Experimentally, O5Ta2 (Amm2) has a band gap of 4.0 eV (powder, diffuse reflectance). According to r2SCAN+rVV10, tetragonal O5Ta2 in I4/mmm has a computed smallest direct gap of 2.061 eV.

At the DFT (PBE) level, orthorhombic ordered Ga0.5Al0.5P0.5Sb0.5 in Pmm2 shows a computed smallest direct gap of 0.430 eV.

Measurements on Mg0.5Zn0.5O (alloy, P63mc) find a band gap of 4.5 eV (film). At the HSE06@PBE level, tetragonal ordered Mg0.5Zn0.5O in P-4m2 (+1.2% (001) biaxial strain) shows a computed smallest direct gap of 3.597 eV.

According to HSEsol, trigonal ordered Hf0.25Zr0.25Ti0.5S2 in P3m1 (remark: doubtful: the step to a band edge, which was taken from another method's bands, may not hold here) has a computed smallest direct gap of 0.998 eV.

Experimentally, SrTiN2 (P4/nmm) has a band gap of 1.63 eV (polycrystal, optical absorption edge). According to hybrid DFT (HSE06), SrTiN2 in P4/nmm has a computed smallest direct gap of 1.864 eV.

When HfO3Pb (perovskite, Pbam) is measured, the band gap is 3.4 eV (optical measurement). According to hybrid DFT (HSE06), cubic perovskite HfO3Pb (Pmmm prior to relaxation) has a computed smallest direct gap of 3.500 eV and an energy relative to the Pm-3m structure of 0.00 meV/atom.

According to PBE0, monoclinic CuILi2S3Te in Cm has a computed smallest direct gap of 2.976 eV.

At the LAK level, a 2D form of AlS shows a computed smallest direct gap of 3.638 eV.

Experiment gives unstrained PbTe (rocksalt, Fm-3m) a smallest direct gap of 0.32 eV (300 K). At the RPBE level, altaite (PbTe) ([001] axis strained uniaxially by -2.4%) shows a computed smallest direct gap of 0.640 eV.

At the r2SCAN+rVV10 level, a 2D form of CdI2 shows a computed smallest direct gap of 3.155 eV.

At the HSE06@PBE level, In2SeS in Pmn21 shows a computed smallest direct gap of 2.159 eV.

In the lab, unstrained BaO3Ti (tetragonal, P4mm) shows a smallest direct gap of 3.05 eV (single crystal, 298 K, from k^2 extrapolation, optical absorption edge). At the PBEsol0 level, rhombohedral BaO3Ti ([0001] axis strained uniaxially by -1%) shows a computed smallest direct gap of 5.133 eV.

According to PBE+D3(BJ), monoclinic BiSbSeTe2 in Cm (remark: doubtful: the gap is so narrow that the bands may be crossed or inverted) has a computed smallest direct gap of 0.042 eV.

At the DFT (PBE) level, orthorhombic BaMgO7Te2 in Ama2 ([100] axis strained uniaxially by +1.5%) shows a computed smallest direct gap of 1.937 eV.

According to DFT (PBEsol), orthorhombic Ga2InN3 in Cmc21 has a computed smallest direct gap of 1.005 eV.

At the DFT (r2SCAN) level, monoclinic ordered Ba0.5Sr0.5Hf0.5Ti0.5O3 in Cm (ε = +2% along [001], all other strain components zero) shows a computed smallest direct gap of 2.846 eV.